- YSc4 (I4/mmm): DFT (PBEsol) volume 25.0 Å³ per atom
- Ba2Au4ZnGaIn2 (C222), ε_biax = +2% in the (001) plane: BEEF-vdW volume 26.8 Å³ per atom
- Au3Cu2Ag (C2/m): HSE06 hybrid DFT volume 15.8 Å³ per atom
- RbHS (rubidium hydrosulfide) (Cmcm), at 6 GPa: r2SCAN+D3(BJ)-ATM volume 19.1 Å³ per atom
- Co2Fe (C2/c), under uniaxial strain of +2.4% in the [010] direction: SevenNet-0 (machine-learned potential) volume 11.1 Å³ per atom
- In3Ga5Sb8 (R3m): DFT (PBEsol) volume 30.8 Å³ per atom
- rutile tin dioxide (P4_2/mnm), under uniaxial strain of -2% in the [001] direction: rigid-ion Morse (force field) volume 11.9 Å³ per atom [measured: unstrained SnO2 (P42/mnm): volume 11.92 Å³/atom (diffraction)]
- MnO (manganese(II) oxide) (F-43m): DFT-LDA volume 11.4 Å³ per atom [measured: MnO (Fm-3m): volume 10.96 Å³/atom (diffraction)]
- Ga2Se2S (Cm), ε_biax = -3% in the (100) plane: rVV10 volume 22.8 Å³ per atom
- TaTiCN (P-6m2): MS1 volume 10.7 Å³ per atom
- Mg3TiIr4 (P4/mmm): SevenNet-0 (machine-learned potential) volume 15.4 Å³ per atom
- alpha-Ti3C2Si: HSE06 hybrid DFT volume 11.8 Å³ per atom [measured: volume 11.96 Å³/atom (diffraction)]
- CsAgPo (P4/nmm): DFT (PBEsol) volume 36.4 Å³ per atom
- SrAu3Ag2 (P6/mmm): SevenNet-0 (machine-learned potential) volume 21.9 Å³ per atom
- VFe4AlPb2 (R-3m): r2SCAN meta-GGA volume 13.7 Å³ per atom
- L21 CrCo2Al, ε_biax = -1% in the (001) plane: DFT (PBEsol) volume 11.1 Å³ per atom
- TiAuIn (P63/mmc): r2SCAN+rVV10 volume 18.2 Å³ per atom
- SrCaN4 (C2), under uniaxial strain of -1% in the [010] direction: DFT (PBEsol) volume 13.6 Å³ per atom
- SnSb2O6 (C2/c): HSE06 hybrid DFT volume 12.8 Å³ per atom
- InGaP2 (R-3m): r2SCAN+D3(BJ)-ATM volume 22.8 Å³ per atom
- InHCl (I4/mmm): HISS volume 29.1 Å³ per atom
- Sr3Ca3Co2CuAl3 (Cm): HSE12 volume 30.4 Å³ per atom
- Ba4SrAu2S7O (Cm): DFT (PBEsol) volume 25.4 Å³ per atom
- Cs2CaTeS (Ima2): r2SCAN+D3(BJ)-ATM volume 43.5 Å³ per atom